Simulation summary

Task: estimate the N12 result for Al3TaTi2 in Cmmm, no. 65.
Answer: volume 15.9 Å³/atom

Q: What does r2SCAN+SOC give for YNbP2 in R-3m?
A: The formation energy is -1.29 eV/atom.

Q: What does DD-r2SCANH give for NaInSe2 in P-3m1?
A: The calculated band gap is 2.40 eV.

Task: estimate the PET-OMAD-S (machine-learned potential) result for Sn2VTa in I4mm, no. 107 (at 3 GPa).
Answer: lowest optical phonon at the zone centre (negative if imaginary) 72.09 cm⁻¹

Q: What does HSE06 hybrid DFT give for AlZnMg6 in Amm2, no. 38?
A: The density of states within about 0.2 eV of the Fermi level is 0.298 states/eV per atom.

Q: What does r2SCAN meta-GGA give for CaPd2Sn in P4/mmm?
A: The lattice constant a is 4.706 Å, the lattice constant c is 3.447 Å, the density is 8.083 g/cm³ and the mean distance to the nearest neighbour is 2.917 Å.

Q: What does r2SCAN meta-GGA give for WNb2CN2 in Amm2, no. 38 (remark: without LO-TO splitting)?
A: The highest zone-center phonon is 634 cm-1.

Q: What does HSE06 hybrid DFT give for D022 Ni3V (+1.6% uniaxial strain along [001])?
A: The calculated band gap is 0.00 eV.

Q: What does DFT-LDA give for CdO in R3m, no. 160 (+2% uniaxial strain along [0001]) (remark: without LO-TO splitting)?
A: The highest zone-center phonon is 474 cm-1.
As measured, unstrained CdO (rocksalt, Fm-3m) has a highest zone-centre phonon of 262 cm⁻¹ (infrared measurements).

Q: What does HSE06 hybrid DFT give for TiGaTa2C4 in P2/m?
A: The volume is 10.7 Å³/atom.

Task: estimate the r2SCAN meta-GGA result for SnPb2Mg2S5 in R3m, no. 160 (at 1 GPa).
Answer: lowest optical phonon at the zone centre (negative if imaginary) 36.02 cm⁻¹

Task: estimate the r2SCAN meta-GGA result for CdSiO3 in R-3, no. 148.
Answer: lowest optical phonon at the zone centre (negative if imaginary) 124.0 cm⁻¹, mean lattice thermal conductivity at 300 K 9.998 W/(m K), lattice thermal conductivity across the c axis at 300 K 10.72 W/(m K), lattice thermal conductivity along the c axis at 300 K 8.551 W/(m K) and mean lattice thermal conductivity at 300 K with a single isotope of each element 10.16 W/(m K)

Q: What does WC give for Si2CGe in I-42d, no. 122 (-1.5% biaxial strain in the (001) plane)?
A: The calculated band gap is 0.57 eV.

Task: estimate the DFT (PBEsol) result for Cs3At2IBr3Cl3 in Cm, no. 8.
Answer: volume 37.4 Å³/atom

Task: estimate the rVV10 result for GeBiTe3 in R-3, no. 148.
Answer: volume 34.8 Å³/atom

Q: What does r2SCAN+D3(BJ) give for BSe in R-3m, no. 166 (+1.6% biaxial strain in the (0001) plane) (remark: without LO-TO splitting)?
A: The highest zone-center phonon is 1039 cm-1.

Q: What does Stillinger-Weber (force field) give for ordered Cd0.5Zn0.5S0.25Te0.5Se0.25 in Pm, no. 6?
A: The lowest optical phonon at the zone centre (negative if imaginary) is 68.89 cm⁻¹.

Q: What does r2SCAN0 give for PbCd5SSe5 in R3, no. 146?
A: The calculated band gap is 2.04 eV.

Task: estimate the HSE06 hybrid DFT result for GaSc4YN6 in P-3m1, no. 164 (on the lattice of YSc4InN6).
Answer: calculated smallest direct gap 2.245 eV

Task: estimate the AM05 result for ZnCu2Ti3 in P4/mmm, no. 123 (on the lattice of Sc3Cu2Zn).
Answer: magnetic moment 0.32 μB/atom

Q: What does PBEsol+SOC give for Cu3Au2 in I4/mmm, no. 139 (at 3 GPa)?
A: The density of states within about 0.2 eV of the Fermi level is 0.295 states/eV per atom.

Task: estimate the DFT-LDA result for AuSrSi3 in I4mm, no. 107.
Answer: density of states within about 0.2 eV of the Fermi level 0.249 states/eV per atom

Q: What does PET-OMat-S (machine-learned potential) give for ordered LaZn2Al0.5Ga1.5 in C222, no. 21?
A: The shear modulus (Hill average) is 40.62 GPa, the Young's modulus (Hill average) is 102.0 GPa, the Poisson's ratio (Hill average) is 0.255, the longitudinal speed of sound in a polycrystal is 4.386 km/s, the transverse speed of sound in a polycrystal is 2.516 km/s and the elastic Debye temperature is 306.2 K.

Task: estimate the HSE06 hybrid DFT result for Al2InB2As5 in Imm2, no. 44.
Answer: formation energy -0.18 eV/atom

Task: estimate the DFT (PBEsol) result for HgCaBaF6 in Imm2, no. 44.
Answer: shear modulus (Hill average) 17.08 GPa, Young's modulus (Hill average) 47.79 GPa, Poisson's ratio (Hill average) 0.399, longitudinal speed of sound in a polycrystal 4.169 km/s and transverse speed of sound in a polycrystal 1.708 km/s

Q: What does HSE06 hybrid DFT give for ordered Cd0.25Zn0.75Se0.75Te0.25 in Pmm2, no. 25 (+2.4% uniaxial strain along [010])?
A: The volume is 26.2 Å³/atom.

Task: estimate the PET-OMAD-S (machine-learned potential) result for AlInO3 in R3m, no. 160.
Answer: volume 10.9 Å³/atom

Task: estimate the r2SCAN meta-GGA result for Cu2BaO2 in I41/amd, no. 141 (+4.5% shear strain between [001] and [100]).
Answer: mean distance to the nearest neighbour 1.986 Å, shortest distance from O to its first shell of neighbours 1.821 Å and longest distance from O to its first shell of neighbours 1.831 Å

Q: What does PBEsol+D3(BJ) give for AgInTe2 in I-42d (+2.25% uniaxial strain along [110])?
A: The energy relative to the unstrained cell is 1.961 meV/atom and the uniaxial stress, positive in tension is 0.878 GPa.

Q: What does RS-DDH give for LuKSe2 in P-3m1, no. 164 (+1% biaxial strain in the (10-10) plane)?
A: The calculated smallest direct gap is 3.763 eV.

Q: What does rev-vdW-DF2 give for rock-salt PbS (+3% shear strain between [110] and [001])?
A: The energy relative to the unstrained cell is 1.544 meV/atom and the shear stress is 0.605 GPa.

Task: estimate the HSE06 hybrid DFT result for In3Ni2Sr in P6/mmm, no. 191.
Answer: density of states within about 0.2 eV of the Fermi level 0.490 states/eV per atom